DFT results

Formula & Symmetry & Case & Theory & Remark & Result & lab value \\
\hline
rocksalt plutonium antimonide & - & +1.5% biaxial strain in the (001) plane & PBEsol & - & atomic volume 30 Å³/atom & unstrained PuSb (Fm-3m): volume = 30.15 Å³/atom (diffraction) \\
Ga4B3As7 & R3m & - & r2SCAN & - & heat of formation -0.1 eV atom⁻¹ & - \\
tetragonal LaLiIn5 & No. 123 & - & PBEsol & - & mean density of states in a window of roughly ±0.2 eV centred on EF 0.419 states/eV per atom; Hill-averaged shear modulus GH 28.51 GPa; Young's modulus E in the Hill approximation 71.67 GPa; C11 87.59 GPa; C12 22.29 GPa; C13 31.58 GPa & - \\
CuBSSe & Cc & - & PBEsol & - & min. optical phonon freq. at Γ (imag. as negative) 86.78 1/cm; onset of the high-absorption region (α ≥ 10/μm) 2.618 eV; R at 589 nm 32.13 %; RI at 589 nm 3.617; imaginary refractive index (589 nm) 0.042; RI at 193 nm 2.634 & - \\
tetragonal Fe2Co5Ni & No. 139 & - & LDA & - & atomic volume 10 Å³/atom & - \\
Ga2Al2B3N7 & R3m & - & PBEsol & - & hole effective mass (harmonic mean over directions) 0.687 m0 & - \\
rhombohedral Y2Al3BN6 & No. 146 & - & r2SCAN & doubtful & conduction-band effective mass 0.37 m0 & - \\
orthorhombic V6MnCo & No. 65 & at 10 GPa & BEEF-vdW & - & mean density of states in a window of roughly ±0.4 eV centred on EF 0.859 states/eV per atom & - \\
cubic VMoMnGe & No. 216 & - & SOGGA & not the ground state & atomic volume 13 Å³/atom & - \\
orthorhombic Ba2HgBi2 & No. 72 & - & r2SCAN & - & density ρ 7.355 g cm⁻³; average nearest-neighbour interatomic distance 3.202 Å; unit-cell edge length a 7.445 Å; lattice parameter b 14.67 Å; length of lattice vector c 7.384 Å; mean distance d_avg of the 4 nearest atoms from the Hg site 3.042 Å & - \\
tetragonal Ta4AlSn & No. 97 & - & HSE06 & - & atomic volume 18 Å³/atom & - \\
HfZrTiS6 & Cm & - & HSE06+D3(BJ) & - & calculated Eg 1.3 eV & - \\
WS3 & Pm-3m & +0.5% uniaxial strain along [111] & r2SCAN & doubtful: the k-mesh, or the interpolation on it, may be too coarse & atomic volume 25 Å³/atom & - \\
CO2 & P42/mnm & - & DD-RSH-CAM & - & calculated Eg 12.4 eV & - \\
corundum-type Mg4Ta2O9 & - & - & HSE06 & - & unit-cell edge length a 5.153 Å; length of lattice vector c 14.03 Å; density ρ 6.209 g cm⁻³; average nearest-neighbour interatomic distance 1.964 Å; shortest bond length from O to its first coordination sphere 1.898 Å; longest center-to-vertex distance in the O coordination polyhedron 2.192 Å & a = 5.163, c = 14.035 Å (single crystal, single-crystal X-ray diffraction) \\
rhombohedral Rh4Sb4SeS3 & No. 146 & -1.5% biaxial strain in the (0001) plane & SCAN0 & - & calculated Eg 2.3 eV & - \\
monoclinic Na2Ge2Se5 & No. 14 & - & HSE06 & - & density ρ 3.604 g cm⁻³; average nearest-neighbour interatomic distance 2.472 Å; unit-cell edge length a 9.713 Å; lattice parameter b 9.808 Å; length of lattice vector c 22.69 Å; angle between the a and c axes of the conventional cell 92.09 degrees & Na2Ge2Se5 (orthorhombic, first modification): density = 4.07 g/cm³ (X-ray density) \\
tetragonal Mg2Sc2Ti & No. 139 & - & PBEsol & - & min. optical phonon freq. at Γ (imag. as negative) 131.5 1/cm & - \\
monoclinic AgSnBi2Te4 & No. 10 & - & r2SCAN-L & - & mean density of states in a window of roughly ±0.2 eV centred on EF 0.635 states/eV per atom & - \\
Ca2Al2O5 & Ima2 & - & r2SCAN & - & calculated Eg (direct) 4.281 eV & - \\
monoclinic C20H28F2O4 & No. 14 & - & rVV10 & - & min. optical phonon freq. at Γ (imag. as negative) 33.63 1/cm & - \\
monoclinic In2B4PSb5 & No. 8 & - & r2SCAN & - & heat of formation 0.3 eV atom⁻¹ & - \\
rhombohedral Fe3Ni5 & No. 166 & +1.6% biaxial strain in the (0001) plane & MEAM (force field) & - & atomic volume 12 Å³/atom & - \\
tetragonal W5Ta & No. 123 & +2% biaxial strain in the (001) plane & rev-vdW-DF2 & - & mean density of states in a window of roughly ±0.2 eV centred on EF 0.399 states/eV per atom & - \\
Mg2BeCd3Te6 & P3m1 & -1.5% biaxial strain in the (0001) plane & LDA & - & calculated Eg (direct) 0.884 eV & - \\
tetragonal Sr2Zn4GeSi3 & No. 115 & -1% biaxial strain in the (001) plane & WC & - & mean density of states in a window of roughly ±0.2 eV centred on EF 0.180 states/eV per atom; strain energy Es 1.682 meV per atom; average in-plane stress (tensile positive) -1.470 GPa & - \\
orthorhombic Pb4SSeTe2 & No. 74 & - & HSE06 & - & calculated Eg 1.0 eV & - \\
monoclinic MnVSe3 & No. 11 & +2.25% biaxial strain in the (001) plane & optB86b-vdW & - & mean density of states in a window of roughly ±0.2 eV centred on EF 0.663 states/eV per atom; highest spin magnetic moment among all atomic sites 3.388 μ_B & - \\
α-elemental nitrogen & No. 205 & started as P213 & evGW@r2SCAN & - & calculated Eg (direct) 15.27 eV & N2 (Pa-3): optical gap = 8.5 eV (film, 6 K, VUV absorption) \\
tetragonal Ru5Ni4 & No. 139 & - & r2SCAN & - & density ρ 11.08 g cm⁻³; average nearest-neighbour interatomic distance 2.583 Å; unit-cell edge length a 7.768 Å; length of lattice vector c 3.676 Å; mean distance d_avg of the 12 nearest atoms from the Ru site 2.592 Å & - \\
SrCu3O4 & Pm-3n & on the lattice of CaCu3O4 & r2SCAN & - & mean density of states in a window of roughly ±0.4 eV centred on EF 0.390 states/eV per atom & - \\
BaAu2 & P6/mmm & - & r2SCAN & - & atomic volume 28 Å³/atom & volume = 27.44 Å³/atom (diffraction) \\